- trigonal Ba₃NiTa₂O₉ (P3̄m1, trigonal): HSE largest sphere-integrated Ni moment magnitude 1.75 μ_B
- monoclinic LiMo₂O₃(PO₄)₂ (P2₁/m, monoclinic): HSE largest sphere-integrated Mo moment magnitude 0.38 μ_B, largest sphere-integrated O moment magnitude 0.13 μ_B
- rhombohedral Mg₂PtGaO₆ (R3, rhombohedral): HSE largest sphere-integrated Pt moment magnitude 0.35 μ_B, largest sphere-integrated O moment magnitude 0.11 μ_B
- monoclinic La₄RhTe₃ (P2/c, monoclinic): HSE largest sphere-integrated Rh moment magnitude 0.10 μ_B
- monoclinic SrCuZnF₆ (C2, monoclinic): HSE largest sphere-integrated Cu moment magnitude 0.82 μ_B
- monoclinic KCe₂NbO₆ (C2/m, monoclinic): HSE largest sphere-integrated Ce moment magnitude 0.94 μ_B
- BaDy2CuO5 (Pnma): HSE (remark: 4f moments left out) largest sphere-integrated Cu moment magnitude 0.71 μ_B
- triclinic Na₆AuF₁₂ (P1̄, triclinic): HSE largest sphere-integrated F moment magnitude 0.48 μ_B
- monoclinic Tl₃Mn₂Br₈ (C2/m, monoclinic): HSE largest sphere-integrated Mn moment magnitude 4.28 μ_B
- triclinic Ba₂CaYCo₈O₁₄ (P1, triclinic): HSE largest sphere-integrated Co moment magnitude 2.86 μ_B, largest sphere-integrated O moment magnitude 0.19 μ_B
- monoclinic K₃Ce₃CdS₈ (C2/m, monoclinic): HSE largest sphere-integrated Ce moment magnitude 0.98 μ_B
- rhombohedral BiCrO₃ (R3c, rhombohedral): HSE largest sphere-integrated Cr moment magnitude 2.43 μ_B; vs expt.: BiCrO3 (C2/c): ordered moment 2.55 μB (for Cr, by neutron diffraction)
- monoclinic AgCrO₄ (P2₁/c, monoclinic): HSE largest sphere-integrated Ag moment magnitude 0.50 μ_B
- monoclinic CsRbOs₂O₈ (C2/m, monoclinic): HSE largest sphere-integrated Os moment magnitude 0.33 μ_B, largest sphere-integrated O moment magnitude 0.10 μ_B
- orthorhombic Ba₂ScAs₂ (Ibam, orthorhombic): HSE largest sphere-integrated Sc moment magnitude 0.31 μ_B
- tetragonal AlV₂O₄ (I4₁/amd, tetragonal): HSE largest sphere-integrated V moment magnitude 1.83 μ_B
- triclinic Na₂MnAuBr₆ (P1, triclinic): HSE largest sphere-integrated Mn moment magnitude 4.09 μ_B
- tetragonal Sr₂Pb₂ErCu₃O₈ (P4/mmm, tetragonal): HSE (remark: 4f moments left out) largest sphere-integrated Cu moment magnitude 0.67 μ_B
- V3OF11 (P-1): HSE largest sphere-integrated V moment magnitude 0.75 μ_B
- Cr14MoO24 (P-1): HSE largest sphere-integrated Cr moment magnitude 2.45 μ_B
- rhombohedral Na₃Ce₃CrO₈ (R3̄m, rhombohedral): HSE largest sphere-integrated Cr moment magnitude 2.55 μ_B, largest sphere-integrated Ce moment magnitude 0.62 μ_B
- triclinic SrCaMn(PO₄)₂ (P1̄, triclinic): HSE largest sphere-integrated Mn moment magnitude 4.16 μ_B
- LiFe(AsO4)(OH) (P-1): HSE largest sphere-integrated Fe moment magnitude 4.10 μ_B
- orthorhombic Li₅CrBr₈ (Cmmm, orthorhombic): HSE largest sphere-integrated Cr moment magnitude 2.95 μ_B
- triclinic RbTlCuBr₄ (P1̄, triclinic): HSE largest sphere-integrated Cu moment magnitude 0.57 μ_B
- NaHgMnCl6 (C2/c): HSE largest sphere-integrated Mn moment magnitude 3.75 μ_B
- triclinic Na₂TlTiCl₆ (P1, triclinic): HSE largest sphere-integrated Ti moment magnitude 0.83 μ_B
- hexagonal ordered TaTe₀.₅Se₁.₅ (P6̄m2, hexagonal): HSE largest sphere-integrated Ta moment magnitude 0.44 μ_B
- rhombohedral HgMnF₂ (R3̄m, rhombohedral): HSE largest sphere-integrated Mn moment magnitude 4.29 μ_B
- triclinic FeAl₂(PO₄)₃ (P1, triclinic): HSE largest sphere-integrated Fe moment magnitude 3.90 μ_B, largest sphere-integrated O moment magnitude 0.11 μ_B
- trigonal TlCeMgBr₆ (P3̄1c, trigonal): HSE largest sphere-integrated Ce moment magnitude 0.99 μ_B
- monoclinic CrCo₃P₄ (Pm, monoclinic): HSE largest sphere-integrated Cr moment magnitude 1.64 μ_B, largest sphere-integrated Co moment magnitude 1.12 μ_B